PBEsol gives orthorhombic CuAl2 (001) in Immm (film 16.6 angstroms in thickness) a density of electronic states g(E) within roughly 0.2 eV on either side of the Fermi level of 0.326 states/eV per atom. WC+SOC predicts that body-centered tetragonal In (001) (film 11.3 angstroms in thickness) has a density of electronic states g(E) within roughly 0.2 eV on either side of the Fermi level of 0.528 states/eV per atom. LDA (VWN)+SOC predicts that Ru (0001) (film 8.5 angstroms in thickness) has a density of electronic states g(E) within roughly 0.2 eV on either side of the Fermi level of 1.194 states/eV per atom. PBEsol predicts that Cu2Sb-type AlMnGe (100) in P4/nmm (film 9.6 angstroms in thickness) has a density of electronic states g(E) within roughly 0.2 eV on either side of the Fermi level of 0.564 states/eV per atom, a spin polarisation of the electronic states near the Fermi level of -15.21 % and a max. atomic spin moment ms of 2.519 Bohr magnetons. PBE+D3(BJ) predicts that a two-dimensional structure of monoclinic MoTe2 in P21/m (N = 2 layers) has a density of electronic states g(E) within roughly 0.2 eV on either side of the Fermi level of 0.309 states/eV per atom. BLYP gives monoclinic Al5Cu4Au in Cm a density of electronic states g(E) within roughly 0.2 eV on either side of the Fermi level of 0.222 states/eV per atom. LDA predicts that rhombohedral NbSSe in R3m has a density of electronic states g(E) within roughly 0.2 eV on either side of the Fermi level of 0.892 states/eV per atom and a Fermi velocity averaged over the Fermi surface of 2.313 10⁵ m/s. LDA predicts that FeS in P4/nmm has a density of electronic states g(E) within roughly 0.2 eV on either side of the Fermi level of 0.531 states/eV per atom and a Fermi velocity averaged over the Fermi surface of 3.213 10⁵ m/s. r²SCAN predicts that a thin (100)-oriented layer of VO2 (≈9-Å-thick layer) has a density of electronic states g(E) within roughly 0.2 eV on either side of the Fermi level of 0.323 states/eV per atom, a spin polarisation of the electronic states near the Fermi level of 100 % and a max. atomic spin moment ms of 1.111 Bohr magnetons. PBE predicts that tetragonal Si3C2Ge (100) in I-4m2 (film 8.2 angstroms in thickness) has a density of electronic states g(E) within roughly 0.2 eV on either side of the Fermi level of 0.181 states/eV per atom. PBE gives rutile-type RhO2 a density of electronic states g(E) within roughly 0.2 eV on either side of the Fermi level of 0.652 states/eV per atom. PBEsol gives the (101) surface of tetragonal WSi2 in I4/mmm (8.9 Å film) a density of electronic states g(E) within roughly 0.2 eV on either side of the Fermi level of 0.442 states/eV per atom. r²SCAN predicts that tetragonal BiNa in P4/mmm has a density of electronic states g(E) within roughly 0.2 eV on either side of the Fermi level of 0.339 states/eV per atom and a Fermi velocity averaged over the Fermi surface of 11.37 10⁵ m/s. vdW-DF-cx predicts that orthorhombic NbTa2Ge6 (001) in C222 (film 20.3 angstroms in thickness) has a density of electronic states g(E) within roughly 0.2 eV on either side of the Fermi level of 0.563 states/eV per atom. LDA predicts that tetragonal V2CB (110) in P4/mmm (film 4.2 angstroms in thickness) has a density of electronic states g(E) within roughly 0.2 eV on either side of the Fermi level of 0.620 states/eV per atom. LDA predicts that the (110) surface of V2MnFe in P4/mmm (4.0 Å film) (remark: doubtful) has a density of electronic states g(E) within roughly 0.2 eV on either side of the Fermi level of 1.149 states/eV per atom. RPBE predicts that L12 MnPt3 (111) (film 9.1 angstroms in thickness) (remark: doubtful) has a density of electronic states g(E) within roughly 0.2 eV on either side of the Fermi level of 0.971 states/eV per atom. r²SCAN gives SrAuSi3 in I4mm a density of electronic states g(E) within roughly 0.2 eV on either side of the Fermi level of 0.245 states/eV per atom. BLYP gives orthorhombic NiGe in Pnma a density of electronic states g(E) within roughly 0.2 eV on either side of the Fermi level of 0.301 states/eV per atom. PBEsol predicts that hexagonal NiCo in P-6m2 has a density of electronic states g(E) within roughly 0.2 eV on either side of the Fermi level of 1.002 states/eV per atom, a Fermi velocity averaged over the Fermi surface of 3.277 10⁵ m/s, a spin polarisation of the electronic states near the Fermi level of -69.83 % and a max. atomic spin moment ms of 1.759 Bohr magnetons. In the lab, NiCo (alloy, Fm-3m) shows an ordered moment of 1.8 μB (for Co, neutron diffuse scattering). PBE predicts that rhombohedral SnCdSb2 in R3m has a density of electronic states g(E) within roughly 0.2 eV on either side of the Fermi level of 0.213 states/eV per atom and a Fermi velocity averaged over the Fermi surface of 4.577 10⁵ m/s. PBEsol predicts that tetragonal TaZr2C2N (001) in I4/mmm (film 20.5 angstroms in thickness) has a density of electronic states g(E) within roughly 0.2 eV on either side of the Fermi level of 0.292 states/eV per atom. PBE gives orthorhombic MoTi (100) in Cmmm (film 7.9 angstroms in thickness) a density of electronic states g(E) within roughly 0.2 eV on either side of the Fermi level of 1.243 states/eV per atom. LDA predicts that trigonal Al3CuNi (11-20) in P-3m1 (film 8.1 angstroms in thickness) (remark: doubtful) has a density of electronic states g(E) within roughly 0.2 eV on either side of the Fermi level of 0.373 states/eV per atom.